Calculated properties

[DFT (PBEsol)] HfSnSe4 (I-4): bulk modulus = 14 GPa
[DFT (PBEsol)] trigonal TiMoC (P3m1, #156): electronic density of states near the Fermi level (within about 0.2 eV) = 0.635 states/eV per atom, ⟨vF⟩ = 2.079 10⁵ m/s, ħω_p (directional average) = 2.330 eV, ħω_p,ab = 2.312 eV, c-axis Drude plasma frequency = 2.365 eV, product of resistivity and electron mean free path, averaged over directions = 18.48 10⁻¹⁶ Ω m²
[PET-OMAD-S (machine-learned potential)] rocksalt yttrium monosulphide: volume per atom = 20 Å3/atom; vs measured: volume = 20.65 Å³/atom (diffraction)
[PET-OMat-S (machine-learned potential)] O3-NaScO₂ (R3̄m, #166), +2% (0001) biaxial strain: lattice thermal conductivity (κxx + κyy + κzz)/3 at 300 K = 7.155 W/m·K, κL perpendicular to c at 300 K = 8.647 W/m·K, κph ∥ c at 300 K = 4.171 W/m·K, mean phonon thermal conductivity κph at 300 K, excluding phonon-isotope scattering = 7.157 W/m·K
[DFT-LDA] Heusler ScNi₂Sn: enthalpy of formation = -0.6 eV/atom
[EAM (force field)] tetragonal CuAl₃ (I4/mmm, #139): volume per atom = 16 Å3/atom
[DFT (PBEsol)] KInS2 (R-3m): volume per atom = 24 Å3/atom; vs measured: KInS2 (C2/c): volume = 27.91 Å³/atom (diffraction)
[GFN1-xTB (tight binding)] cubic boron monoarsenide, uniaxial [111] strain of +4.5%: volume per atom = 14 Å3/atom; vs measured: unstrained BAs (F-43m): volume = 13.63 Å³/atom (diffraction)
[DFT (PBE)] rocksalt lanthanum monosulphide, -2.4% (001) biaxial strain: volume per atom = 24 Å3/atom; vs measured: unstrained LaS (Fm-3m): volume = 25.08 Å³/atom (diffraction)
[PBEsol on HSE06 bands with spin–orbit coupling] trigonal BaAlSiH (P3m1, #156), uniaxial [0001] strain of -1.6%: isotropic average of the electron mobility at T = 300 K = 137.1 cm² V⁻¹ s⁻¹, electron mobility along the stress direction at 300 K = 51.78 cm² V⁻¹ s⁻¹, average μe perpendicular to the stress direction at T = 300 K = 179.7 cm² V⁻¹ s⁻¹, isotropically averaged hole mobility (T = 300 K) = 115.4 cm² V⁻¹ s⁻¹, μp (∥ stress, 300 K) = 74.98 cm² V⁻¹ s⁻¹, average hole mobility perpendicular to the stress at 300 K = 135.6 cm² V⁻¹ s⁻¹
[DFT (PBE)] rocksalt zirconium(III) nitride: volume per atom = 12 Å3/atom; vs measured: volume = 11.99 Å³/atom (diffraction)
[DFT (PBEsol)] Be2TeSe (P-4m2): shear sound speed (polycrystalline) = 3.099 km s⁻¹, Debye temperature from elastic constants = 379.8 K
[PET-OMat-S (machine-learned potential)] rock-salt NaCl (Fm-3m), at 4 GPa: volume per atom = 20 Å3/atom; vs measured: NaCl (Fm-3m) at ambient pressure: volume = 22.42 Å³/atom (295 K, diffraction)
[DFT (PBEsol)] aluminium arsenide, at p = 2 GPa: a-axis length = 5.630 Å, crystallographic density Dx = 3.792 g/cc, mean nearest-neighbor separation = 2.438 Å, minimum first-shell distance around Al = 2.438 Å, distance from aluminum to the furthest atom in its first coordination sphere = 2.438 Å, relative change in volume ΔV/V0 = -2.582 %; vs measured: AlAs (zincblende, F-43m) at ambient pressure: a = 5.663 Å, density = 3.717 g/cm³ (300 K)
[r2SCAN meta-GGA] InB3N4 (P-43m): bulk modulus = 280 GPa
[DFT (PBEsol)] Al2NP (Pmc21): enthalpy of formation = -0.9 eV/atom